## GeBi4Te7 (space group #164)
rev-vdW-DF2 results
formation energy: -0.20 eV/atom
experiment: formation enthalpy -191 kJ/mol

## NiTi2 (space group #225), at the lattice parameters of NiCu2
DFT-PBEsol results
mean distance to the nearest neighbour: 2.329 Å
mean distance from the Ti site to its 4 nearest neighbours: 2.329 Å

## ScZn2Te3H (space group P-6m2)
PET-MAD-S 1.6 (machine-learned potential) results
formation energy: -0.55 eV/atom

## stishovite (SiO2) (space group P42/mnm)
DFT-PBE results
remark: doubtful
energy relative to the Cm structure: 183.6 meV/atom

## GaAlO3 (space group #148), -0.8% biaxial strain parallel to (0001)
DFT-PBE results
remark: without LO-TO splitting
highest zone-center phonon frequency: 696 cm-1

## InAlPAs (space group #156)
PET-MAD-S 1.6 (machine-learned potential) results
remark: without LO-TO splitting
highest zone-center phonon frequency: 404 cm-1

## Mg2SiO4 (space group Fd-3m)
PET-OMat-S (machine-learned potential) results
volume: 9.7 Å³/atom
experiment: volume 9.36 Å³/atom (diffraction)

## YGa3 (space group Pm-3m)
DFT (LDA) results
formation energy: -0.61 eV/atom

## La2Y2Lu2O9 (space group #156)
DFT-r2SCAN results
remark: doubtful
hole mass (harmonic mean over directions): 5.524 m_e

## YAl3O6 (space group Pm)
DFT-PBE results
mean distance from the Y site to its 5 nearest neighbours: 2.244 Å

## ZnS (space group P63mc), on the lattice of ZnSe
PET-MAD-S 1.6+D3(BJ) (machine-learned potential) results
remark: without LO-TO splitting
highest zone-center phonon frequency: 282 cm-1
experiment: unstrained ZnS (F-43m): highest zone-centre phonon 277.5 cm⁻¹ (16 K, Raman scattering)

## Ni3SO6 (space group #146), FM state
PBEsol+U results
largest spin moment on one atom: 1.792 μB